## intermetallic MnAu2Sn (No. 225)
OFR2 results
volume per atom: 18.1 Å³ per atom

## lithium manganese arsenide (LiMnAs) (No. 129)
r2SCAN results
remark: not the ground state; doubtful: it relaxed to a cell whose proportions differ from the given one's by over 8%
volume per atom: 19.2 Å³ per atom

## strontium chromium oxide (Sr2Cr3O5) (No. 65)
r2SCAN results
volume per atom: 14.1 Å³ per atom

## RuOCl2 (Immm), at 2 GPa
vdW-DF2 results
volume per atom: 18.8 Å³ per atom

## intermetallic PtAuAg2 (No. 166), ε_[0001] = -1.2%, uniaxial
r2SCAN results
volume per atom: 16.6 Å³ per atom

## intermetallic TiIr2 (No. 65)
r2SCAN+D3(BJ)-ATM results
volume per atom: 14.4 Å³ per atom

## intermetallic Hf2CoCu3Al2 (No. 156)
GAM results
volume per atom: 15.1 Å³ per atom

## In3BSb4 (No. 166), at 6 gigapascals
SOGGA results
volume per atom: 21.9 Å³ per atom

## CdAu2SiS3Se (No. 8)
r2SCAN results
volume per atom: 23.1 Å³ per atom

## magnesium zinc tin oxide (MgZnSn2O6) (No. 146)
PBEsol results
volume per atom: 11.3 Å³ per atom

## lanthanum manganese carbide (LaMnC2) (No. 76)
PBEsol results
volume per atom: 13.8 Å³ per atom

## Ge3C (No. 44)
vdW-DF-cx results
volume per atom: 17.6 Å³ per atom

## D022 VPt3 (I4/mmm)
r2SCAN+rVV10 results
volume per atom: 14.6 Å³ per atom
observed: volume = 14.36 Å³/atom (diffraction)

## intermetallic Ni2PdCuSn4 (No. 164)
r2SCAN results
volume per atom: 18.1 Å³ per atom

## Te2PtS6 (C2/m), +0.75% uniaxial strain along [010]
r2SCAN+D3(BJ) results
volume per atom: 23.7 Å³ per atom

## intermetallic W2Co3Ni3 (No. 155), under biaxial strain of +0.75% in the (0001) plane
MACE-MPA-0 (machine-learned potential) results
volume per atom: 12.1 Å³ per atom

## zirconium molybdenum carbide (Zr3MoC4) (No. 139)
PBEsol results
volume per atom: 11.9 Å³ per atom

## magnesium titanium nitride (MgTi4N5) (No. 71)
HSE06 results
volume per atom: 9.4 Å³ per atom

## Mg4HfSiO8 (P3m1)
r2SCAN results
volume per atom: 11.3 Å³ per atom

## Hf3Ti2S5Se5 (Cm), -1% biaxial strain in the (010) plane
BEEF-vdW results
volume per atom: 24.2 Å³ per atom

## intermetallic PtAl (No. 166)
SevenNet-l3i5 (machine-learned potential) results
volume per atom: 15.3 Å³ per atom

## hafnium palladium nitride (Hf2PdN) (No. 63), ε_[100] = +3%, uniaxial
MACE-MPA-0 (machine-learned potential) results
volume per atom: 15.1 Å³ per atom

## zinc tungsten oxide (ZnWO4) (No. 13), under biaxial strain of +2% in the (010) plane
r2SCAN results
volume per atom: 11.2 Å³ per atom
observed: unstrained ZnWO4 (P2/c): volume = 11.03 Å³/atom (diffraction)

## intermetallic Zr2TiCo3Cu6 (No. 69), under biaxial strain of -1.6% in the (001) plane
r2SCAN results
volume per atom: 12.8 Å³ per atom